Computed values

Cd2V2O7 (space group C2/m) was studied in DFT-r2SCAN, where its volume equals 14 Å³/atom. As measured, Cd2V2O7 (P-1) has a volume of 12.79 Å³/atom (296 K, diffraction).

Within DFT-PBEsol, ordered GaAs₀.₈Sb₀.₂ (space group Imm2, #44) is found to have a volume of 24 Å³/atom.

Mg₄PbSeTe₄ (space group I4/mmm, #139) (at 2 GPa) was studied in HISS+SOC, where its volume equals 26 Å³/atom.

delta′-dititanium nitride was studied in PET-OMAD-S (machine-learned potential), where its volume equals 12 Å³/atom. Measurements on Ti2N (I41/amd) find a volume of 12.58 Å³/atom (diffraction).

ordered In₀.₂₅Ga₀.₇₅Sb₀.₅As₀.₅ (space group R3m, #160) was studied in DFT-PBEsol, where its volume equals 27 Å³/atom.

Within r2SCAN+rVV10, h-boron nitride (space group P6₃/mmc, #194) (+0.75% uniaxial strain along [1-100]) is found to have a volume of 9 Å³/atom. In experiments on unstrained BN (P63/mmc), the volume is 9.04 Å³/atom (diffraction).

In2BiSbS6 (space group Pmn21) (+0.75% biaxial strain in the (100) plane) was studied in DFT-HSE06, where its volume equals 25 Å³/atom.

Mg2Cd3STe4 (space group R3m) was studied in rev-vdW-DF2, where its volume equals 33 Å³/atom.

Within SG4, rock-salt HfC (space group Fm-3m) (+1% biaxial strain in the (111) plane) is found to have a volume of 12 Å³/atom.

Within PET-OMat-S (machine-learned potential), SnGaAg₂Ba (space group Imm2, #44) is found to have a volume of 26 Å³/atom.

Al₄Ni₂TaTi (space group Pmm2, #25) (-1% uniaxial strain along [001]) was studied in DFT-HSE06, where its volume equals 14 Å³/atom.

Within DFT (LDA), LiH₂N (space group P4̄2₁m, #113) is found to have a volume of 7 Å³/atom. In experiments on LiH2N (I-4), the volume is 8.15 Å³/atom (diffraction).

Within MACE-MPA-0 (machine-learned potential), AgY₃O₆ (space group P2/m, #10) is found to have a volume of 14 Å³/atom.

ε-indium monoselenide (space group P6̄m2, #187) was studied in r2SCAN+D3(BJ), where its volume equals 30 Å³/atom.

Within PET-OMAD-S (machine-learned potential), cadmium telluride (CdTe) (space group P3m1, #156) is found to have a volume of 34 Å³/atom. Experimentally, CdTe (F-43m) has a volume of 34.01 Å³/atom (diffraction).

BiCaLi (space group P6₃mc, #186) was studied in r2SCAN+D3(BJ), where its volume equals 32 Å³/atom.